potassium osmate(VI) (space group Amm2, no. 38); r2SCAN+rVV10; average volume per atom: 15.6 Å³/atom
MoNb<sub>2</sub>Sb<sub>2</sub>AsTe<sub>4</sub> (space group I-42m, no. 121); r2SCAN+rVV10; average volume per atom: 22.6 Å³/atom
ReNb<sub>2</sub>O<sub>3</sub> (space group P4/mmm, no. 123); r2SCAN meta-GGA; average volume per atom: 12.1 Å³/atom
Ti<sub>4</sub>Li<sub>3</sub>O<sub>8</sub> (space group Pmm2, no. 25); r2SCAN meta-GGA; average volume per atom: 9.2 Å³/atom
W<sub>3</sub>TiO<sub>8</sub> (space group P6<sub>3</sub>mc, no. 186); r2SCAN+U; average volume per atom: 11.5 Å³/atom
ZrHfMgN<sub>3</sub> (space group Imm2, no. 44); r2SCAN meta-GGA; average volume per atom: 11.4 Å³/atom
Cu<sub>3</sub>Ni (space group Pm-3m, no. 221); r2SCAN meta-GGA; average volume per atom: 11.1 Å³/atom
GaB<sub>2</sub> (space group P6/mmm, no. 191); r2SCAN meta-GGA; average volume per atom: 9.4 Å³/atom
ThVN3 (space group R3c); r2SCAN meta-GGA; average volume per atom: 11.9 Å³/atom
Pd<sub>5</sub>Ba (space group P6/mmm, no. 191); r2SCAN meta-GGA; average volume per atom: 19.3 Å³/atom
ZnSi5As2 (space group P-4m2); HSE06 hybrid DFT; average volume per atom: 20.9 Å³/atom
monoclinic strontium metaniobate; r2SCANh; average volume per atom: 13.2 Å³/atom [observed: volume = 13.18 Å³/atom (diffraction)]
Be<sub>2</sub>AcSmO<sub>5</sub> (space group C2, no. 5); r2SCAN meta-GGA; average volume per atom: 11.4 Å³/atom
PbNb<sub>6</sub>Te (space group P4/nmm, no. 129); r2SCAN+rVV10; average volume per atom: 20.0 Å³/atom
NiSiP (space group P2<sub>1</sub>3, no. 198); r2SCAN meta-GGA; average volume per atom: 14.0 Å³/atom
Al<sub>4</sub>AgNa<sub>11</sub>F<sub>24</sub> (space group R3, no. 146); r2SCAN meta-GGA; average volume per atom: 11.9 Å³/atom